DFT results

crystal; space group; case; theory; computed band-gap energy [eV]; measured
Pt2NiCuAl6; P3m1; (11-20) surface, 6.2 Å film; HSE06; 0.00; -
(101) Ga4Nb2Ti surface; I4/mmm; 8.4 Å slab; HSE06; 0.00; -
IrNaK2H6; Fm-3m; -; PBEsol; 2.43; -
Ag4Pd2Ni2Mg; Immm; -; BEEF-vdW; 0.00; -
MoWS2Se2; P2/m; 2D slab, 1-layer-thick film; MS1; 1.75; MoWS2Se2 (alloy, P63/mmc): optical gap 1.74 eV (nanostructure, UV-Vis absorbance)
Ni2PdFe2Mn; -; (110)-cut slab, ~7 Å thick, indexed on the ordered crystal's axes; PBEsol; 0.00; -
SrN6; Fddd; -; HSE06; 5.00; -
GaIr2Ta; I4/mmm; -; LDA; 0.00; -
Ti2Ni2Sn; P42/mnm; (100) surface, 6.7 Å film; HSE06; 0.00; -
Ti3Sn; I4/mmm; (100) surface, 8.0 Å film; LDA; 0.00; -
(110) CuTiHf surface; P4/nmm; 6.5 Å slab; HISS; 0.00; -
NaO; Immm; (010) surface, 4.8 Å film; HSE06; 3.01; -